HSE06 run on BaEu3H4Cl4 (space group I4mm) finished: atomic volume = 20 Å³/atom
r²SCAN run on NaScTiSnO6 (space group R3) finished: atomic volume = 11 Å³/atom
r²SCAN run on V3C2 (space group Cmcm) finished: atomic volume = 10 Å³/atom
r²SCAN run on KTl2Br3 (space group Immm) finished: atomic volume = 37 Å³/atom
GGA-PBEsol run on BaRuP (space group P4/nmm) finished: atomic volume = 26 Å³/atom
HSE06 run on ordered Sr0.25Ca0.75Se (space group Imma) finished: atomic volume = 27 Å³/atom
r2SCAN+D3(BJ) run on Ga3PAs2 (space group C2/m) finished: atomic volume = 18 Å³/atom
HSE06 run on Co4BC (space group Fdd2) finished: atomic volume = 9 Å³/atom
GGA-PBEsol run on LaSnBi2 (space group C2/m) finished: atomic volume = 29 Å³/atom
HSE06 run on SrPtO3 (space group R-3) finished: atomic volume = 14 Å³/atom
GGA-PBEsol run on Ga3Al2N2P3 (space group I-4m2) finished: atomic volume = 16 Å³/atom
MACE-MPA-0 (machine-learned potential) run on Bi3Te4 (space group Cmmm) finished: atomic volume = 37 Å³/atom
GGA-PBEsol run on Rb2TeCl4I2 (space group I4/m) finished: atomic volume = 35 Å³/atom
GGA-PBEsol run on CsKNa2Mg4Bi4 (space group I4mm) finished: atomic volume = 33 Å³/atom
MACE-MPA-0 (machine-learned potential) run on YScIr (space group Pnma) (remark: doubtful: it relaxed to a cell whose proportions differ from the given one's by over 8%) finished: atomic volume = 22 Å³/atom
LDA+U run on CuGaSe2 (space group I-42m) finished: atomic volume = 22 Å³/atom; vs experiment: CuGaSe2 (I-42d): volume 21.76 Å³/atom (293 K, diffraction)